NaLiS2 [No. 194]
functional: GGA-PBEsol
calculated band gap: 0.83 eV

Cu2MnSn [Cmcm]
functional: r²SCAN
distance from copper to the furthest atom in its first coordination sphere: 3.027 angstrom

Al2NP [No. 156], +2.4% biaxial strain parallel to (10-10)
functional: PET-MAD-S 1.6 (machine-learned potential)
lowest zone-center optical phonon frequency (negative if imaginary): 171.8 1/cm

NbW3CrN5 [No. 156], -1.5% biaxial strain parallel to (0001), zero out-of-plane strain
functional: GGA-PBE
net magnetic moment μ: 0.05 μB per atom

cubic BN
functional: PBE+D3(BJ)
direction-averaged hole mass mh (harmonic mean): 0.523 m_e

WTiO4 [No. 65], +2% biaxial strain parallel to (010)
functional: revPBE
DOS at the Fermi level: 0.715 states/eV per atom
average in-plane stress (σxx + σyy)/2 (tensile > 0): 10.09 GPa

In2AlN3 [P3m1]
functional: HSE06@PBE
calculated band gap: 1.23 eV

Ruddlesden–Popper Sr3Ti2O7 [I4/mmm], -2% biaxial strain in the (001) plane
functional: rigid-ion Morse (force field)
energy difference ΔE with respect to the unstrained lattice: 7.540 meV/atom
average in-plane stress (σxx + σyy)/2 (tensile > 0): -4.791 GPa

AgCuIn2 [No. 25]
functional: MACE-MPA-0 (machine-learned potential)
remark: without LO-TO splitting
highest phonon wavenumber at q = 0 (without LO–TO splitting): 168 1/cm

CdZnSe2 [No. 156]
functional: HSE06@PBE
calculated Eg (direct): 1.638 eV
expt.: CdZnSe2 (alloy, F-43m): band gap 2.1 eV (experimental value quoted from Adachi's 2009 compilation)

Sn2ZrS6 [No. 164], in the unit cell of Sn2PtS6
functional: GLLB-SC
calculated Eg (direct): 2.094 eV

TaNbSi2 [R-3m]
functional: GGA-PBEsol
enthalpy of formation: -0.17 eV atom⁻¹

Sn4SiGe5 [No. 44]
functional: DFT-LDA
remark: doubtful
N(E) within ~0.2 eV of EF: 0.081 states/eV per atom

hexagonal MnSb
functional: GGA-PBEsol
net magnetic moment μ: 1.38 μB per atom
expt.: saturation moment per atom 1.75 μB

Sb, isolated sheet, under an in-plane biaxial strain of -1%
functional: GGA-PBEsol
mean NN distance: 2.819 angstrom
geometric thickness (center to center of the outermost atoms): 2.797 angstrom
min. Sb–1NN distance: 2.819 angstrom
distance from antimony to the furthest atom in its first coordination sphere: 2.905 angstrom

TiTa2Al9 [No. 69], +1% biaxial strain parallel to (001)
functional: EAM (force field)
volume per atom: 17.5 Å3/atom

KScBr4 [Cmmm], +4.5% shear strain between [001] and [100]
functional: DFT-LDA
remark: doubtful
conduction-band effective mass: 1.42 m_e

CdTe [No. 181], +1% strain applied along the [0001] axis
functional: SCAN
calculated Eg (direct): 0.583 eV
expt.: unstrained CdTe (F-43m): band gap 1.44 eV

B2 MnZn, +1.6% biaxial strain parallel to (001), zero out-of-plane strain
functional: RPBE
calculated band gap: 0.00 eV

CSi3 [No. 156], -0.5% biaxial strain parallel to (0001)
functional: GGA-PBEsol
N(E) within ~0.2 eV of EF: 0.204 states/eV per atom
energy difference ΔE with respect to the unstrained lattice: 0.691 meV/atom
average in-plane stress (σxx + σyy)/2 (tensile > 0): -0.827 GPa

NaBiTe2 [No. 160]
functional: PET-OMat-S (machine-learned potential)
remark: doubtful: it relaxed to a cell whose proportions differ from the given one's by over 8%
shear modulus (VRH average): 2.89 GPa
E_Hill: 8.15 GPa
elastic tensor component C11: 28.67 GPa
elastic tensor component C12: 25.98 GPa
elastic tensor component C13: 6.71 GPa
elastic tensor component C33: 17.83 GPa

SmRhIn5 [P4/mmm]
functional: GGA-PBEsol
N(E) within ~0.2 eV of EF: 1.694 states/eV per atom
degree of spin polarisation around EF: 80.21 %
highest spin magnetic moment among all atomic sites: 5.416 Bohr magnetons

Ta2MoHg [Fm-3m]
functional: GGA-PBE
volume per atom: 18.1 Å3/atom

NaAsTe2 [No. 127]
functional: PET-OMat-S (machine-learned potential)
volume per atom: 29.0 Å3/atom